Computed values

formula & symmetry & case & method & remark & result & measured \\
\hline
GeMoO5 & P21/c & - & r2SCAN+rVV10 & - & formation energy -2.0 eV per atom & - \\
dicopper selenide & P4$_{1}$2$_{1}$2 & - & r2SCAN+rVV10 & - & calculated lowest direct bandgap 0.54 eV & Cu2Se (fluorite, Fm-3m): band gap = 1.2 eV (300 K, direct, uncertain) \\
Ti3Mn4Al & P4/mmm & - & DFT-r2SCAN & - & formation energy -0.2 eV per atom & - \\
ScIrZnGa & F-43m & - & DFT-r2SCAN & - & bulk modulus B$_{0}$ 145 GPa & - \\
Ta$_{3}$Ru$_{5}$ intermetallic & Pbam & - & DFT-r2SCAN & - & density 14.29 g cm⁻³; decomposition energy ΔE$_{d}$ (compound minus competing phases) -47 meV per atom; crystal binding energy relative to isolated atoms 7.32 eV per atom; N(E$_{F}$) 0.34 per eV per atom & - \\
MgMo$_{3}$O$_{6}$ (magnesium molybdenum oxide) & Pc & - & r2SCAN+U & - & formation energy -2.1 eV per atom & - \\
Be3WMo2N6 & P3m1 & - & Slack's formula on r2SCAN's elastic constants & - & lattice thermal conductivity at room temperature from the Slack model 41.4 W/(m K) & - \\
La2Ga2O3 & P-3m1 & no spin & DFT-r2SCAN & - & V/N 17 A^3/atom & - \\
Sc$_{4}$Si$_{3}$ (scandium silicide) & Pnma & - & DFT-r2SCAN & - & formation energy -0.8 eV per atom & - \\
Ba2Sb & P21/c & - & r2SCAN+rVV10 & - & V/N 48 A^3/atom & - \\
MoNSeO7 & P21/c & - & r2SCAN+rVV10 & - & density 3.53 g cm⁻³; decomposition energy ΔE$_{d}$ (compound minus competing phases) 24 meV per atom; crystal binding energy relative to isolated atoms 4.45 eV per atom & - \\
RuSbTe$_{4}$ & Pca2$_{1}$ & - & r2SCAN+rVV10 & - & formation energy -0.2 eV per atom & - \\
NbAs & I41md & (107) surface & DFT-r2SCAN & - & specific surface energy 2.0 J/m2 & - \\
CoSiO4 & I-4 & - & DFT-HSE06 & - & calculated lowest direct bandgap 2.50 eV; density 2.38 g cm⁻³; decomposition energy ΔE$_{d}$ (compound minus competing phases) 318 meV per atom & - \\
Mn2SiO4 & R-3 & - & r2SCAN+U & - & V/N 14 A^3/atom & Mn2SiO4 (Pnma): volume = 11.61 Å³/atom (diffraction) \\
AuGeNbO$_{5}$ & Pbca & - & DFT-r2SCAN & - & V/N 11 A^3/atom & - \\
Ni$_{2}$PtF$_{6}$ (nickel platinum fluoride) & P4$_{2}$/mnm & - & r2SCAN+U & - & maximum local moment m$_{max}$ 1.74 μB; saturation magnetization 0.00 T; E(lowest non-FM order) − E(FM) -33 meV per magnetic atom & - \\
Be$_{8}$C$_{3}$MgN$_{2}$ & I$\bar{4}$m2 & - & DFT-HSE06 & - & calculated band gap E$_{g}$ 2.6 eV & - \\
Cu$_{3}$GaO$_{3}$ (copper gallium oxide) & P1 & - & DFT-r2SCAN & - & E(lowest non-FM order) − E(FM) -34 meV per magnetic atom & - \\
cinnabar (mercury(II) sulfide) & - & - & r2SCAN+rVV10 & - & V/N 24 A^3/atom & volume = 23.55 Å³/atom (diffraction) \\
Ba$_{3}$La$_{2}$V$_{5}$O$_{15}$ (barium lanthanum vanadium oxide) & P4/mmm & - & DFT-r2SCAN & - & bulk modulus B$_{0}$ 173 GPa & - \\
Zr$_{2}$Nb$_{3}$Fe$_{7}$ intermetallic & P$\bar{3}$m1 & - & DFT-PBEsol & - & maximum local moment m$_{max}$ 1.72 μB; saturation magnetization 0.00 T; magnitude of the spin polarisation of the Fermi-level density of states 0.00 %; E(lowest non-FM order) − E(FM) -14 meV per magnetic atom & - \\
Li$_{2}$MgAs$_{2}$ (lithium magnesium arsenide) & P6$_{3}$mc & - & r2SCAN+rVV10 & the crystal is unstable & exothermicity of the O$_{2}$ uptake reaction 10.67 eV per molecule & - \\
ordered W$_{0.25}$Mo$_{0.75}$N$_{2}$ & P$\bar{6}$m2 & - & DFT-r2SCAN & - & shear modulus 223 GPa; modulus of elasticity 554 GPa & - \\